Computed values

chalcopyrite copper gallium sulfide was studied in r²SCAN+rVV10 (remark: without LO-TO splitting), where its maximum zone-center phonon frequency (no LO-TO splitting) equals 367 cm⁻¹. Experimentally, CuGaS2 (I-42d) has a highest zone-centre phonon of 372 cm⁻¹ (chalcopyrite, Raman spectroscopy).